DFT results

- Sr₂AuSb [P4/mmm]: PBEsol bulk modulus B0 42 GPa
- Hf3Au2 [I4/mmm]: optB86b-vdW calculated energy gap 0.0 eV
- Mg3AgZn2 [P4/mmm]: WC ρλ along the c-axis 11.22 10⁻¹⁶ Ω m²
- LaYCu₂S₄ [P-3m1], (11-20) biaxial strain, ε∥ = +1.5%, ε⊥ = 0: r²SCAN calculated energy gap 2.1 eV
- chalcopyrite copper indium diselenide, (110) biaxial strain, ε∥ = +2.4%, ε⊥ = 0: PET-OMat-S (machine-learned potential) (remark: without LO-TO splitting) highest phonon wavenumber at q = 0 (without LO–TO splitting) 183 cm^-1; vs expt.: unstrained CuInSe2 (I-42d): highest zone-centre phonon = 212 cm⁻¹ (unpolarised far-infrared reflectivity)
- Ta₂Nb₂Fe [I4/mmm]: PBEsol (remark: doubtful: it relaxed to a cell whose proportions differ from the given one's by over 8%) N(E) within ~0.4 eV of EF 0.821 states/eV per atom, spin polarisation near the Fermi level 4.88 %, largest local spin magnetic moment μ_spin 0.873 Bohr magnetons
- zinc-blende cadmium sulphide, (111) biaxial strain, ε∥ = +3%, ε⊥ = 0: PBEsol calculated energy gap 0.8 eV; vs expt.: unstrained CdS (sphalerite, F-43m): band gap = 2.4 eV
- ZnSc3Ru2 [P4/mmm]: PBEsol N(E) within ~0.2 eV of EF 0.630 states/eV per atom, shear modulus (VRH average) 50.55 GPa, Young's modulus (Voigt–Reuss–Hill average) 132.8 GPa, elastic constant C11 206.2 GPa, elastic constant C12 90.67 GPa, elastic constant C13 83.88 GPa
- ZrTiSnS6 [P3m1]: r²SCAN+rVV10 (remark: doubtful) CBM effective mass 0.95 mₑ
- RbK₂TlI₄ [P2/m]: PBEsol lowest ω_opt(Γ) (< 0 if imaginary) 22.57 cm^-1, ⟨ε∞⟩ 3.494, isotropically averaged refractive index n(λ → ∞) 1.869
- chalcopyrite zinc tin arsenide, -2.4% strain along [001], no Poisson relaxation: PBEsol+U elastic strain energy 4.211 meV/atom, uniaxial normal stress (compression negative) -2.280 GPa
- FrAgCu₂TeSe [Cm], superlattice period 1 + 1: PBEsol CBM effective mass 0.43 mₑ